First-principles data

compound  symmetry  system  functional  V/N [Å3/atom]  observed
stannous telluride  No. 194  started as NiAs type  DFT-PBEsol  31.5  SnTe (Fm-3m): volume 31.55 Å³/atom (diffraction)
Ag$_{2}$B$_{2}$S$_{3}$Se  No. 5  C2 order with 46% unlike pairs  DFT-HSE06  16.7  -
Cu2C3S3  P-1  at 9 GPa  PET-MAD-S 1.6 (machine-learned potential)  12.3  -
HoSH  No. 187  -  DFT-r2SCAN  14.9  -
AgCuAl2Te4  I-4  -  mBEEF  28.7  -
Pb$_{7}$SSe$_{4}$Te$_{2}$  No. 166  +1.6% uniaxial strain along [11-20]  PET-OMat-S (machine-learned potential)  31.2  -
Mn2Pt10AsP  I4/mmm  no spin  HISS  14.9  -
InGaAl8As4Bi6  Pm  -  PET-MAD-S 1.6 (machine-learned potential)  28.9  -